DFT results

formula & space group & system & measured & theory & remark & result \\
\hline
CaPdAgSn$_{2}$ & F222, #22 & F222-ordered & - & DFT (r2SCAN) & - & volumetric mass density 6.878 g/cm3; mean nearest-neighbor separation 2.822 Å; cell length a 6.472 Å; lattice constant b 11.21 Å; c 19.64 Å \\
NbMn$_{2}$Ga & Fm-3m, #225 & FM spin arrangement & - & hybrid DFT (HSE06) & doubtful & atomic volume 15.9 A^3/atom \\
LaGa$_{6}$Al & P4/mmm, #123 & - & - & DFT (PBEsol) & doubtful & electronic density of states near the Fermi level (within about 0.2 eV) 0.382 states/eV per atom \\
FeCo$_{8}$ & I4/mmm, #139 & [110] axis strained uniaxially by +1% & - & DFT (PBEsol) & - & mean lateral strain ε$_{lat}$ -0.359 % \\
C$_{6}$H$_{12}$N$_{2}$O$_{4}$ & P-1, #2 & P = 1 GPa & C6H12N2O4 (P-1) at ambient pressure: volume 8.17 Å³/atom (120 K, diffraction) & rVV10 & - & atomic volume 7.8 A^3/atom \\
HgZnSSe & P63mc & - & - & MACE-MPA-0 (machine-learned potential) & - & minimum optical phonon frequency ω$_{min}$ at the Γ point (imaginary modes negative) 22.05 cm^-1 \\
aluminum sulfide & I4$_{1}$md, #109 & - & - & TASK & - & harmonic average of the effective mass of holes over crystal directions 0.922 m_e \\
Zn$_{7}$S$_{5}$SeTe & R3m, #160 & [0001] axis strained uniaxially by +1.5% & - & hybrid DFT (HSE06) & - & atomic volume 21.8 A^3/atom \\
SrCu$_{2}$O$_{2}$ & I4$_{1}$/amd, #141 & +0.5% biaxial strain parallel to (110) & SrCu2O2 (I41/amd): band gap 3.2 eV (p-type) & GW (G₀W₀@r²SCAN) & - & calculated VBM–CBM gap 2.73 eV \\
ordered MgBe$_{2}$Se$_{1.5}$Te$_{1.5}$ & P3m1, #156 & - & - & DFT (PBEsol) & - & θ$_{D}$^el 287.0 K \\
EuCu$_{4}$P$_{3}$ & P4/mmm, #123 & - & - & optPBE-vdW & - & formation energy from the elements -0.44 eV per atom \\
ScVTa$_{2}$O$_{8}$ & P2, #3 & +3% biaxial strain in (001), no Poisson relaxation & - & SCAN+rVV10 & - & magnetic moment per atom 0.17 μB/atom \\
Zn$_{4}$Hg$_{3}$Se$_{3}$Te$_{4}$ & R3m, #160 & +2% biaxial strain in (0001), no Poisson relaxation & - & DFT (PBEsol) & - & E$_{strain}$ 6.903 meV atom⁻¹; ⟨σ$_{∥}$⟩ (tension positive) 1.966 GPa \\
UNi$_{4}$Al & F-43m, #216 & - & - & DFT (r2SCAN) & - & atomic volume 13.2 A^3/atom \\
zirconium ditelluride & P6$_{3}$mc, #186 & - & - & HSE06+D3(BJ) & - & bulk modulus K 35 GPa \\
HfPt$_{2}$ & I4/mmm, #139 & - & - & PET-OMAD-S (machine-learned potential) & - & formation energy from the elements -1.03 eV per atom \\